Calculated properties

SrZrO3 (space group Pnma), (100) surface, 8.7 Å film; HSE06@PBE (remark: doubtful: a single step from semilocal orbitals may not be sound here); computed electronic band gap: 5.28 eV
Ge2Sb2Se5 (space group P-3m1, trigonal), sheet, 2L; HSE06@PBE; computed electronic band gap: 0.45 eV
InGaP2 (space group Pmn2_1, orthorhombic); PBEsol; computed electronic band gap: 0.97 eV [lab value: InGaP2 (phase not stated): band gap 1.8 eV]
In4TeS3, sheet; HSE06; computed electronic band gap: 2.08 eV
HfPdSi (space group Pnma, orthorhombic), (001) slab, d_slab = 3.8 Å; PBE; computed electronic band gap: 0.00 eV
titanium orthosilicate (TiSiO4) (space group Cmmm, orthorhombic); HSE06; computed electronic band gap: 2.65 eV
bismuth oxyselenide (Bi2O2Se) (space group I4/mmm, tetragonal); HSE06; computed electronic band gap: 1.04 eV
chalcopyrite magnesium silicon nitride; HSE06@PBE; computed electronic band gap: 4.76 eV [lab value: MgSiN2 (wurtzite-type superstructure, orthorhombic, Pna21): band gap 5.6 eV (powder, X-ray absorption and emission spectroscopy)]
LaRhGe3 (space group I4mm, tetragonal), (100) slab, d_slab = 4.5 Å; PBE; computed electronic band gap: 0.00 eV [lab value: bulk LaRhGe3 (I4mm): band gap 0 eV (a metal, no gap)]
Ga2Al3 (space group Immm); PBEsol; computed electronic band gap: 0.00 eV
Ti2STe3, sheet; LDA; computed electronic band gap: 0.00 eV
rhombohedral LaAlO3 (space group R-3c); r2SCAN; computed electronic band gap: 4.57 eV [lab value: band gap 5.6 eV (single crystal, optical measurement)]